{"compound": "tetragonal Mn2PdZn", "space_group": "P4/mmm", "system": "-1.2% equibiaxial strain in (001)", "method": "AM05", "remark": "not the ground state", "computed VBM–CBM gap [eV]": 0.00}
{"compound": "rhombohedral Ga5P3As2", "space_group": "R3m", "system": "biaxially strained by -2.25% in the (0001) plane, cell otherwise fixed", "method": "DFT-PBE", "computed VBM–CBM gap [eV]": 1.03, "experiment": "unstrained GaAs0.4P0.6 (alloy, F-43m): band gap = 2.1 eV (300 K)"}
{"compound": "orthorhombic W3MoSe8", "space_group": "Pmm2", "system": "+1.5% equibiaxial strain in (010)", "method": "HSE06@PBE", "computed VBM–CBM gap [eV]": 1.20}
{"compound": "3R-NbSe2", "space_group": "R3m", "method": "LDA (VWN)", "computed VBM–CBM gap [eV]": 0.00, "experiment": "NbSe2 (P63/mmc): band gap = 0 eV (a metal, no gap)"}
{"compound": "Sc2InYN4", "space_group": "P2/m", "method": "DFT (r2SCAN)", "computed VBM–CBM gap [eV]": 1.22}
{"compound": "tetragonal H2O", "space_group": "I41/amd", "method": "HSE06@PBE", "computed VBM–CBM gap [eV]": 7.54, "experiment": "H2O (ice, P63/mmc): optical gap = 7.4 eV (ultraviolet absorption edge)"}
{"compound": "rhombohedral LuAlO3", "space_group": "R-3c", "method": "DFT (r2SCAN)", "computed VBM–CBM gap [eV]": 6.04}
{"compound": "rhombohedral AlAs", "space_group": "R-3m", "method": "SCAN", "computed VBM–CBM gap [eV]": 0.00, "experiment": "AlAs (F-43m): band gap = 2.2 eV (0 K)"}
{"compound": "TiWO5", "space_group": "Cc", "method": "HSEsol", "computed VBM–CBM gap [eV]": 3.30}
{"compound": "trigonal InGaP2", "space_group": "P3m1", "system": "uniaxially strained by -1% along [0001]", "method": "DFT-PBEsol", "computed VBM–CBM gap [eV]": 0.62, "experiment": "unstrained InGaP2 (phase not stated): band gap = 1.8 eV"}
{"compound": "Ge2SSe", "space_group": "Pmn21", "method": "GW (G₀W₀@PBE)", "computed VBM–CBM gap [eV]": 1.33, "experiment": "Ge2SSe (alloy, Pnma): band gap = 1.28 eV (optical absorption)"}
{"compound": "rhombohedral double perovskite Ba2BiTaO6", "system": "+2% equibiaxial strain in (0001)", "method": "hybrid DFT (HSE06)", "computed VBM–CBM gap [eV]": 3.57, "experiment": "Ba2BiTaO6 (R-3): band gap = 3.2 eV (film, 40 nm, optical absorption)"}